compound	symmetry	measured	method	G [GPa]	Young's modulus (Y) [GPa]
Al3Os4Ta	I4/mmm	-	r2SCAN	138	354
ThCr2Si2-type Co2LaSi2	I4/mmm	-	r2SCAN	75	184
Bi3Sc4Te	Cmmm	-	r2SCAN+rVV10	40	99
Fe2LaRaO5	P4/mmm	-	r2SCAN	74	189
InWTi2	Fm-3m	-	r2SCAN	52	141
Tc2LuSiC	Immm	-	r2SCAN	71	189
Pd2Mg	I4/mmm	-	r2SCAN	41	110
ZnTi3Hf2B8	R-3m	-	r2SCAN	174	407
ordered In0.75Ga0.25N	Pmn2_1	-	r2SCAN	67	176
Re4Ta3Zr	P4/mmm	-	r2SCAN	131	340
MgGd3O	Pm-3m	-	r2SCAN	40	100
C	Fd-3m	shear modulus 534 GPa, Young's modulus 1000 GPa (diamond)	r2SCAN	548	1171
Ti2GaN	P63/mmc	-	r2SCAN	120	292
WTeO6	R-3	-	r2SCAN+rVV10	111	234
YB2C4	Cmcm	-	PBEsol	88	225
Y3N2	R-3m	-	r2SCAN+rVV10	50	128
PtMgHo	P-62m	-	r2SCAN	27	74
Ti4C3N	R-3m	-	r2SCAN	211	502
VTaC	Pnma	-	r2SCAN	135	346
Au2La4O9	P-42_1c	-	r2SCAN	46	120
OsTi3B4	Pmmm	-	r2SCAN	231	538
Ir2Os2MgY3	P4/mmm	-	r2SCAN	52	138
Sn3PtCa4	P4/mmm	-	PBEsol	29	72
V3N2	R-3c	-	r2SCAN+rVV10	139	363
AlFe	P4/mmm	AlFe (ordered bcc, Pm-3m): Young's modulus 263 GPa	r2SCAN	57	146
L21 AlZrCo2	-	-	r2SCAN	99	244
CrB-type TaB	-	-	r2SCAN	228	547
BiGaGe10O24	Cmm2	-	r2SCAN	131	331
Ti3P	I-4	-	r2SCAN	91	228
Zn2Cr7Se3S6	P-31m	-	r2SCAN+U	44	113
NiWTa3Si	Cmm2	-	PBEsol	142	359
Cr2VC2	Cmcm	-	PBEsol	120	319